YSeI (Pmmn, orthorhombic) ((001)-plane biaxial strain: -1%) was studied in sX-LDA, where its V/N equals 33.8 Å^3/atom.
Ca2O2BrCl2 (C2/m) was studied in r2SCAN+rVV10, where its formation energy from the elements equals -2.12 eV per atom.
AgScO (P4/nmm, tetragonal) was studied in DFT-PBEsol (remark: without LO-TO splitting), where its ω_max(Γ) equals 585 cm^-1.
Within WC, ordered Mg₀.₈Hg₀.₂O (I4/m, tetragonal) is found to have a direction-averaged hole mass mh (harmonic mean) of 1.737 m0.
Al₂Ga₅P₃Sb₄ (R3m, rhombohedral) ((0001)-plane biaxial strain: -1.5%) was studied in PET-OMAD-S (machine-learned potential), where its energy relative to the unstrained structure equals 4.387 meV/atom and its mean in-plane normal stress in the tension-positive convention equals -1.895 GPa.
Within DFT-HSE06, Pd2Ni3Sn2 (R-3m) is found to have a formation energy from the elements of -0.33 eV per atom.
Within DFT-PBEsol, Pd₃Se₂ (R32, rhombohedral) is found to have a V/N of 18.3 Å^3/atom.
Within HSE12s, Zr₄Hf₂B₃C (C2, monoclinic) is found to have a density of states N(E) averaged over approximately EF ± 0.4 eV of 0.415 states/eV per atom and an enthalpy of mixing ΔH_mix from the Immm end members HfZr₂C₂ and HfZr₂B₂ of -2.733 meV/atom.
Measurements on unstrained Nb3Si (Pm-3m) find a volume of 18.79 Å³/atom (diffraction). Within PET-OMAD-S (machine-learned potential), Cr3Si-type Nb₃Si ((001)-plane biaxial strain: +3%) is found to have a V/N of 16.9 Å^3/atom.
CoRuTa (P6₃/mmc, hexagonal) (-3% uniaxial deformation along [0001]) was studied in DFT-HSE06, where its density of states N(E) averaged over approximately EF ± 0.2 eV equals 0.374 states/eV per atom, its energy relative to the unstrained structure equals 18.47 meV/atom and its σ (uniaxial, tension positive) equals -15.15 GPa.
Within DFT-r2SCAN, ZnNa₂KH₅ (Immm, orthorhombic) is found to have a lowest optical phonon frequency at Γ (imaginary shown as negative) of 83.41 cm^-1, an ε∞ (isotropic average) of 3.812 and a n_avg (long-wavelength limit, mean over directions) of 1.952.
Within rVV10, Pd₃TeSe₅ (R3, rhombohedral) (remark: without LO-TO splitting) is found to have an ω_max(Γ) of 200 cm^-1.
Within DFT-PBEsol, Zr₃HfSc (Cm, monoclinic) ((001)-plane biaxial strain: +0.8%) is found to have a V/N of 22.3 Å^3/atom.
Cd4SSeTe2 (R3m) was studied in PET-OMat-S (machine-learned potential) (remark: without LO-TO splitting), where its ω_max(Γ) equals 249 cm^-1.
As measured, unstrained ZrTiSe4 (P2/m) has a volume of 23.13 Å³/atom (diffraction). ZrTiSe4 (P2/m) (-1.5% biaxial strain in the (100) plane) was studied in vdW-DF2, where its V/N equals 26.3 Å^3/atom.
GaPtHfLi (F-43m, cubic) was studied in MACE-MPA-0 (machine-learned potential), where its formation energy from the elements equals -0.81 eV per atom.